With PET-OMat-S (machine-learned potential), we obtain for TiCoMoAl (F-43m) a bulk modulus of 155 GPa. With LDA, we obtain for rhombohedral Sb2Se3 a bulk modulus of 48 GPa. When Sb2Se3 (Pnma) is measured, the bulk modulus is 30 GPa (powder, pressure-volume equation of state). Calculations on Na2NiAlF7 (Imma) with SevenNet-0 (machine-learned potential) yield a bulk modulus of 59 GPa. Calculations on Ge4S2SeTe (C2/m) with MACE-MPA-0 (machine-learned potential) yield a bulk modulus of 59 GPa. With PET-OMat-S (machine-learned potential), we obtain for V4CN3 (Pm-3m) (at 7.5 GPa) a bulk modulus of 339 GPa. With MACE-MPA-0+D3(BJ) (machine-learned potential), we obtain for HgZnS2 (R3m) a bulk modulus of 65 GPa. Calculations on PbSi3C4 (Cm) with PET-MAD-S 1.6 (machine-learned potential) yield a bulk modulus of 177 GPa. With PET-OMat-S (machine-learned potential), we obtain for CdCoF4 (Cmmm) a bulk modulus of 87 GPa. Calculations on AuCu3Sn4 (C2/m) with PET-MAD-S 1.6 (machine-learned potential) yield a bulk modulus of 84 GPa. With MACE-MPA-0+D3(BJ) (machine-learned potential), we obtain for Zr3S2Se4 (C2/m) a bulk modulus of 37 GPa. Calculations on PbSi5C6 (P3m1) with PET-OMat-S (machine-learned potential) yield a bulk modulus of 173 GPa. Calculations on Sc2O2Se (I4/mmm) with GGA-PBE yield a bulk modulus of 97 GPa. With GGA-PBE, we obtain for CdHg2SeTe2 (P3m1) a bulk modulus of 37 GPa. With optB88-vdW, we obtain for Sn2CGe (P-4m2) a bulk modulus of 62 GPa. Calculations on W3TaGeSi7 (Imm2) with SevenNet-0 (machine-learned potential) yield a bulk modulus of 193 GPa. Calculations on Ag2Cu2In3Sn (Pmm2) with PET-OMat-S (machine-learned potential) yield a bulk modulus of 56 GPa.